DFT results

Calculations on In$_{4}$Ga$_{2}$P$_{3}$As$_{3}$ [Cm, monoclinic] (biaxial ε$_{∥}$ = +1.5%, (001) plane) with LDA yield a V/N of 25 Å³/atom.
With r²SCAN, we obtain for ordered Ga$_{0.75}$Al$_{0.25}$P [P-4m2, tetragonal] (at the lattice parameters of Ga$_{3}$AlAs$_{4}$) a polycrystalline shear modulus in the Voigt-Reuss-Hill approximation of 49.30 GPa, an aggregate Young's modulus Y (VRH) of 112.1 GPa, a C11 of 123.1 GPa, a C12 of 5.28 GPa and a C13 of 26.27 GPa.
With PBEsol, we obtain for BaSrHf2O6 [Cmmm] (+1.5% uniaxial strain along [100]) a ΔE vs. the undeformed cell of 2.497 meV per atom and a uniaxial stress σ (positive in tension) of 3.957 GPa.
With PET-OMat-S (machine-learned potential), we obtain for Ti2TaVO8 [Pmm2] (+4.5% shear strain between [100] and [001]) a ΔE vs. the undeformed cell of 3.627 meV per atom and a σ$_{shear}$ of 1.607 GPa.
Calculations on In2Ga2AlN5 [C2221] (-0.5% uniaxial strain along [010]) with AM05 yield a computed energy gap of 0.8 eV.
With HSE06, we obtain for K$_{2}$SrC$_{2}$O$_{6}$ [R-3m, rhombohedral] (at the lattice parameters of K$_{2}$CaC$_{2}$O$_{6}$) a computed direct gap E$_{g}$,dir of 5.987 eV.
With PBE, we obtain for Mg2SiO4 [I4/mmm] (at 5 GPa) a V/N of 9 Å³/atom. Experiment gives Mg2SiO4 (Pnma) at ambient pressure a volume of 10.34 Å³/atom (diffraction).
With PBEsol, we obtain for 6H-silicon carbide [P6$_{3}$mc, hexagonal] (P = 12 GPa, initial structure P63mc, form 2) a ρ$_{calc}$ of 3.385 g/cm3, a ⟨d$_{NN}$⟩ of 1.854 Å and a shortest interatomic distance involving Si of 1.853 Å. When SiC (6H, P63mc) at ambient pressure is measured, the density is 3.217 g/cm³ (X-ray).
With PBEsol, we obtain for IrCu$_{3}$ [I4/mmm, tetragonal] (at the lattice parameters of NiCu$_{3}$) a N(E) within ~0.2 eV of E$_{F}$ of 0.724 states/eV per atom, a mean Fermi velocity ⟨v$_{F}$⟩ of 2.529 10⁵ m/s, an isotropically averaged Drude plasma energy of 3.688 eV, a ħω_p,ab of 4.077 eV, an unscreened plasma frequency along c of 2.753 eV and a (ρλ)_avg over directions of 12.57 10⁻¹⁶ Ω m².
Calculations on GaTa [P63/mmc] with PBE (remark: doubtful) yield a N(E) within ~0.2 eV of E$_{F}$ of 0.278 states/eV per atom.
Calculations on ordered inverse spinel magnesium orthotitanate (biaxial ε$_{∥}$ = -3%, (001) plane) with LDA yield an a-axis length of 5.742 Å, a lattice parameter c of 8.590 Å, a ρ$_{calc}$ of 3.763 g/cm3, a ⟨d$_{NN}$⟩ of 1.916 Å, a shortest O nearest-neighbour distance of 1.865 Å and a largest O–ligand distance in the first coordination shell of 2.079 Å. Experiment gives unstrained Mg2TiO4 (P4322) a = 5.977, c = 8.416 Å (powder XRD). Experiment gives unstrained Mg2TiO4 (tetragonal, P4122) a density of 3.52 g/cm³.
Calculations on Na$_{3}$BiO$_{4}$ [Cmmm, orthorhombic] (under biaxial strain of -2.4% in the (001) plane, other dimensions fixed) with PBEsol yield a ⟨d$_{NN}$⟩ of 2.196 Å, a shortest Na nearest-neighbour distance of 2.300 Å and a largest Na–ligand distance in the first coordination shell of 2.563 Å.
Calculations on cubic Ag2O [Pn-3m] with LDA (remark: doubtful: the gap is so narrow that the bands may be crossed or inverted) yield a computed direct gap E$_{g}$,dir of 0.019 eV. As measured, it has a band gap of 1.2 eV (300 K).
Calculations on B4 magnesium oxide (at the lattice parameters of ZnO) with PW91 yield an average electron effective mass of 0.33 m₀.
With PBEsol, we obtain for GaSn$_{11}$ [Cm, monoclinic] (biaxial ε$_{∥}$ = -2.4%, (001) plane) a V/N of 26 Å³/atom.
Calculations on BiGaSe$_{2}$Te [P3m1, trigonal] with r2SCAN+D3(BJ) yield a N(E) within ~0.4 eV of E$_{F}$ of 0.195 states/eV per atom.